MACE-MPA-0 (machine-learned potential) gives RbO3Cl (space group R3m) (remark: doubtful: it relaxed to a cell whose proportions differ from the given one's by over 8%) an elastic stiffness c44 of 11.31 GPa, an isotropic Poisson ratio (VRH) of 0.272, a longitudinal wave speed c_L in a polycrystal of 3.454 km s⁻¹, a shear sound speed (polycrystalline) of 1.933 km s⁻¹ and a Debye temperature from elastic wave velocities of 236.3 K.
DFT-PBEsol predicts that ScAuO2 (space group P63/mmc) has a density of 8.364 g/cm³, an average nearest-neighbor distance of 2.049 Å, an a-axis lattice constant of 3.221 Å, a c-axis length of 12.10 Å and an Au-site bond length averaged over the 2 nearest neighbours of 2.029 Å.
DFT-PBE gives GaB2P3 (space group I-4m2) a volume per atom of 14.5 Å³/atom.
Stillinger-Weber (force field) gives Zn3CdSe4 (space group P-43m) a mixing energy relative to ZnSe and CdSe in the F-43m structure of 9.016 meV per atom.
r2SCANh predicts that KLiTe (space group P4/nmm) (under 2 GPa pressure) has a calculated lowest direct bandgap of 4.085 eV.
PET-OMAD-S (machine-learned potential) predicts that SiPt (space group Pmma) has a volume per atom of 14.2 Å³/atom. When SiPt (Pnma) is measured, the volume is 14.95 Å³/atom (diffraction).
HSE06@PBE gives MgZnSe2 (space group P3m1) (biaxial ε_∥ = -1.5%, (0001) plane) a calculated lowest direct bandgap of 2.702 eV.
PET-OMAD-S (machine-learned potential) gives NaLaS2 (space group R-3m) a bulk modulus B_0 of 64 GPa.
PET-OMAD-S (machine-learned potential) predicts that calcite CaCO3 (space group R-3c) (+3% uniaxial strain parallel to [0001]) has a total energy per atom referenced to zero strain of 1.903 meV per atom and a σ (uniaxial, tension positive) of 1.698 GPa.
DFT-PBEsol gives fluorite-type PtGa2 (space group Fm-3m) (+3.38% shear deformation between [110] and [001]) a wavenumber of the lowest-lying optical phonon at the Brillouin zone centre (negative if imaginary) of 164.3 1/cm, an electron-phonon coupling constant λ of 0.669 and an electronic MFP λ_e (T = 300 K) of 7.651 nm.
DFT-PBEsol gives Al2PN (space group R3m) a density of 2.747 g/cm³, an average nearest-neighbor distance of 2.027 Å, an a-axis lattice constant of 3.447 Å, a c-axis length of 17.44 Å and a N-site bond length averaged over the 4 nearest neighbours of 2.016 Å.
DFT-r2SCAN predicts that cristobalite-like BPO4 (biaxial ε_∥ = +0.5%, (001) plane) (remark: doubtful) has a longest center-to-vertex distance in the O coordination polyhedron of 1.527 Å.
DFT-PBEsol gives NaMgAs (space group P4/nmm) a density of 2.974 g/cm³, an average nearest-neighbor distance of 2.777 Å, an a-axis lattice constant of 4.376 Å, a c-axis length of 7.128 Å and a Mg-site bond length averaged over the 4 nearest neighbours of 2.684 Å. In the lab, it shows a = 4.422 Å.
DFT-PBEsol gives D022 TaAl3 (space group I4/mmm) a shear sound speed (polycrystalline) of 3.962 km s⁻¹ and a Debye temperature from elastic wave velocities of 520.6 K.
PET-OMAD-S+D3(BJ) (machine-learned potential) gives layered LiCoO2 a volume per atom of 7.7 Å³/atom. In experiments on it, the volume is 8.06 Å³/atom (diffraction).
DFT-PBEsol gives chalcopyrite-type LiPN2 (under 20 GPa pressure) (remark: without LO-TO splitting) a maximum zone-center phonon frequency (no LO-TO splitting) of 1094 1/cm.